First-principles data

Q: What does DFT-HSE06 give for zinc blende beryllia?
A: The theoretical lowest direct bandgap is 9.47 eV.
When BeO (P63mc) is measured, the band gap is 10.6 eV.

Task: estimate the DFT-r2SCAN result for the (001) surface of BaHf6N9 in P2/m (remark: perhaps lowered by a distortion).
Answer: surface energy γ 0.86 J m-2

Task: estimate the DFT-r2SCAN result for Ta16CuGe4C8Se8 in R3m.
Answer: bulk elastic modulus 111 GPa

Q: What does DFT-r2SCAN give for Ga11ZrO18 in Cm?
A: The surface energy weighted by Wulff facet area fractions is 0.82 J m-2, the Wulff area fraction of the main facet family is 40 %, the degree of flatness of the equilibrium particle shape is 1.34, the elongation of the Wulff shape is 1.17, the sphericity of the Wulff shape is 0.85 and the energy of formation for a particle 5 nanometres in size is -2.079 eV per atom.

Task: estimate the DFT-r2SCAN result for monoclinic WO3 in P21/c (remark: without LO-TO splitting).
Answer: highest optical phonon frequency at Γ 1075 1/cm

Q: What does DFT-r2SCAN give for the (110) surface of Sc3PdCu in P4/nmm?
A: The electron work function is 3.42 eV.

Task: estimate the DFT-r2SCAN result for the (103) surface of Zr3Ni4Sn3 in I-4m2 (non-spin-polarized).
Answer: surface energy γ 1.78 J m-2

Q: What does DFT-PBEsol give for Ba3Ga3Ge2NbO14 in P321?
A: The ρ is 5.38 g/cc and the E_hull (compound itself excluded from the hull) is -8 meV per atom.

Task: estimate the DFT-r2SCAN result for the (10-14) surface of Sc2InS in R-3m.
Answer: electron work function 3.41 eV

Task: estimate the DFT-r2SCAN result for Ag2Hg2SiS5 in P-4.
Answer: theoretical bandgap 0.68 eV

Task: estimate the DFT-r2SCAN result for Hf4Ti3In2PbB6N2 in P3m1.
Answer: G-modulus 114 GPa and Young's modulus 274 GPa

Q: What does r2SCAN+rVV10 give for the Va_Te^{0} defect in Sr4LaBiTe4 in I4/m?
A: The vacancy-induced Δμ_tot is 0.00 μB.

Q: What does DFT-r2SCAN give for Ti2Al5Ge in P-4m2?
A: The magnetic moment per atom is 0.00 μ_B/atom.

Q: What does HSEsol give for SrSc2Se4 in P2/m?
A: The theoretical lowest direct bandgap is 1.48 eV, the ρ is 4.44 g/cc and the E_hull (compound itself excluded from the hull) is 34 meV per atom.

Q: What does DFT-HSE06 give for TlMn3Al7SnTe16 in P1?
A: The magnetic moment per atom is 0.46 μ_B/atom.

Q: What does DFT-r2SCAN give for the (0001) surface of Sc3Ti2Ge3 in P6_3/mcm?
A: The surface energy γ is 1.51 J m-2.

Task: estimate the DFT-r2SCAN result for the (211) surface of MnFe3Co4 in Im-3m.
Answer: surface energy γ 2.91 J m-2

Task: estimate the DFT-r2SCAN result for MnGa14SiAs16 in Cm.
Answer: magnetic moment per atom 0.00 μ_B/atom

Task: estimate the r2SCAN+rVV10 result for the (101) surface of Ba2PdH4 in Pnma.
Answer: VBM depth below vacuum 2.95 eV

Q: What does DFT-r2SCAN give for CaMg7Ni2O10 in C2/m?
A: The G-modulus is 120 GPa and the Young's modulus is 289 GPa.

Task: estimate the DFT-HSE06 result for SrRu2As2 in I4/mmm.
Answer: volume per atom 19.4 Å3/atom

Task: estimate the r2SCAN+rVV10 result for Na4O(SO4) in P2_1.
Answer: ρ 2.43 g/cc, E_hull (compound itself excluded from the hull) 34 meV per atom and atomization energy per atom 3.98 eV per atom

Task: estimate the r2SCAN+D4 result for Cu2HfI6 in P21/c.
Answer: volume per atom 36.0 Å3/atom

Task: estimate the DFT-r2SCAN result for PdSi9 in I-4m2.
Answer: bulk elastic modulus 103 GPa

Task: estimate the DFT-r2SCAN result for CuTaO3 in C2/m.
Answer: surface energy weighted by Wulff facet area fractions 0.72 J m-2, Wulff area fraction of the main facet family 36 %, degree of flatness of the equilibrium particle shape 1.19, elongation of the Wulff shape 1.02, sphericity of the Wulff shape 0.92 and energy of formation for a particle 5 nanometres in size -2.185 eV per atom

Q: What does DFT-HSE06 give for beta-PbO in Pbcm?
A: The theoretical lowest direct bandgap is 3.14 eV.
As measured, PbO (P4/nmm) has a smallest direct gap of 2.84 eV (300 K, optical absorption).

Q: What does r2SCAN+U give for the (11-1) surface of Ge2MoO6 in C2/c?
A: The VBM depth below vacuum is 6.50 eV.

Task: estimate the r2SCAN+rVV10 result for SnIr2TeSe2 in P2_1.
Answer: magnetic moment per atom 0.00 μ_B/atom

Q: What does r2SCAN+U give for the (012) surface of BiFeO3 in Pcca?
A: The VBM depth below vacuum is 5.15 eV.

Task: estimate the r2SCAN+rVV10 result for CoTa2F12·2H2O in P-1.
Answer: maximum magnetic moment on an individual atom 2.59 μB, saturation magnetization 0.00 T and ferromagnetic stabilization energy relative to the lowest competing magnetic order -1 meV per magnetic atom

Q: What does r2SCAN+rVV10 give for Sr7Pb2Ta2N6 in C2?
A: The magnetic moment per atom is 0.00 μ_B/atom.

Task: estimate the r2SCAN+rVV10 result for GeS in Pmn21.
Answer: magnetic moment per atom 0.00 μ_B/atom